Simulation summary

Formula, Space group, Case, Method, Remark, Result, experiment
Pr₃GaC, "Pm3̄m, no. 221", -, PBE, -, net magnetic moment μ 1.23 μB/atom, -
Li₂NbBiO₆, "R3, no. 146", (0001) in-plane biaxial strain of +1%, CHGNet 0.3.0 (machine-learned potential), -, cell volume per atom 13.1 Å3/atom, -
IrCo₂Ag, "P3m1, no. 156", -, PET-OMat-S (machine-learned potential), -, elastic constant C44 44.63 GPa; VRH Poisson's ratio 0.324; longitudinal sound velocity vl (polycrystalline) 4.619 km s⁻¹; polycrystalline transverse sound velocity 2.357 km s⁻¹; Debye temperature from elastic constants 328.8 K, -
WHfCN, "P4/mmm, no. 123", lattice parameters set to TiHfCN values, SevenNet-l3i5 (machine-learned potential), -, elastic constant C44 44.55 GPa; VRH Poisson's ratio 0.370; longitudinal sound velocity vl (polycrystalline) 5.066 km s⁻¹; polycrystalline transverse sound velocity 2.300 km s⁻¹; Debye temperature from elastic constants 344.7 K, -
FeSi-type MnSi, -, -, MACE-MPA-0 (machine-learned potential), -, cell volume per atom 11.8 Å3/atom, volume = 11.82 Å³/atom (diffraction)
Mg₂GeSiN₄, "Pc, no. 7", -, PET-OMat-S (machine-learned potential), without LO-TO splitting, top zone-centre optical mode 854 cm⁻¹, -
Ba₄TiV₂O₁₀, "I4/mmm, no. 139", -, PBE+U, -, cell parameter a 4.060 Å; c-axis length 28.98 Å, -
ordered Ga₀.₇₅Al₀.₂₅As, "R3m, no. 160", -, PBEsol, -, harmonic average of the effective mass of holes over crystal directions 0.101 m₀, -
Si2CGe, Pm, "+2.4% uniaxial strain along [001], other dimensions held", GFN1-xTB (tight binding), -, electronic DOS in a window of about ±0.2 eV centered on the Fermi energy 0.064 states/eV per atom; strain energy 5.934 meV/atom; axial stress under uniaxial loading (tensile positive) 4.609 GPa, -
OsO₃, "Pm3̄m, no. 221", -, PET-MAD-S 1.6 (machine-learned potential), -, longitudinal sound velocity vl (polycrystalline) 7.354 km s⁻¹; polycrystalline transverse sound velocity 4.122 km s⁻¹; Debye temperature from elastic constants 581.0 K, -
RhNi₂, "P3̄m1, no. 164", -, PET-OMat-S (machine-learned potential), -, lowest q = 0 optical phonon frequency ν_opt (minus sign if imaginary) 113.7 cm⁻¹, -
YB₆, "Pm3̄m, no. 221", -, r2SCAN+rVV10, -, VRH Poisson's ratio 0.293; longitudinal sound velocity vl (polycrystalline) 8.909 km s⁻¹; polycrystalline transverse sound velocity 4.820 km s⁻¹; Debye temperature from elastic constants 749.8 K, "Debye temperature = 706 K (CaB6-type cubic, single crystal, calorimetric, low-temperature specific heat)"
natisite-type Li₂TiSiO₅, -, (001) in-plane biaxial strain of +0.75%, PBEsol, -, cell parameter a 6.482 Å; c-axis length 4.340 Å; ρ_calc 3.093 g/cm³; average nearest-neighbor distance 1.747 Å; shortest Si–neighbor distance in the first coordination shell 1.641 Å; longest center-to-vertex distance in the Si coordination polyhedron 1.641 Å, "unstrained Li2TiSiO5 (P4/nmm): a = 6.438, c = 4.4 Å (X-ray powder diffraction)"
chalcopyrite ZnGeAs₂, -, -, PBE+rVV10L, -, cell volume per atom 23.2 Å3/atom, volume = 22.40 Å³/atom (diffraction)
LaMn₄Al₈, "I4/mmm, no. 139", (001) in-plane biaxial strain of -1.5%, MACE-MPA-0 (machine-learned potential), -, cell volume per atom 15.3 Å3/atom, -
ordered Ge₀.₂₅Si₀.₇₅O₂, "C2/m, no. 12", (001) in-plane biaxial strain of -2.4%, rigid-ion Morse (force field), -, lowest q = 0 optical phonon frequency ν_opt (minus sign if imaginary) 205.8 cm⁻¹, -